Simulation summary

crystal  symmetry  case  functional  remark  result  experiment
alpha-ZrSi  Pnma  -  DFT (r2SCAN)  -  lattice parameter a 7.006 Å; b lattice parameter 3.794 Å; c-axis lattice parameter 5.317 Å  a = 6.993, b = 3.784, c = 5.3 Å (powder, Debye-Scherrer XRD, on the paper's own axes)
C15 Cr2Nb  -  -  DFT (r2SCAN)  -  aggregate shear modulus 63.5 GPa; effective isotropic Young modulus Y 175 GPa; Poisson's ratio of a randomly oriented polycrystal 0.380; C11 311 GPa; C12 210 GPa; C13 210 GPa  shear modulus = 81.7 GPa (experiment quoted from Thoma et al. 1997), Young's modulus = 220 GPa (Laves, 298 K, approximate value), Poisson's ratio = 0.34 (experiment quoted from Chu et al. 1995)
Mn4Nb2O9  P-3c1  -  revPBE  -  lattice parameter a 5.343 Å; c-axis lattice parameter 14.567 Å  a = 5.177, c = 14.168 Å (diffraction)
spinel Fe2CdO4  Fd-3m  -  r2SCAN+rVV10  in its own antiferromagnetic order  magnetic moment 0.00 μ_B/atom  -
GaLiO2  Pna21  r2SCAN-optimized structure  r2SCAN0  -  calculated band gap 6.19 eV  band gap = 5.6 eV (orthorhombic)
KPb2Cl5  P21/c  on the r2SCAN+rVV10 structure  LC-ωPBE  it relaxed far from the starting structure  calculated smallest valence-to-conduction band separation at the same k-point 9.60 eV  band gap = 4.79 eV (monoclinic)
K2CeP2O8  I41/amd  -  AM05  -  cell volume per atom 16.2 Å^3/atom  volume = 15.86 Å³/atom (diffraction)
CuLaOTe  P4/nmm  -  B3LYP  -  calculated band gap 2.81 eV  band gap = 2.29 eV (powder, 293 K, diffuse reflectance)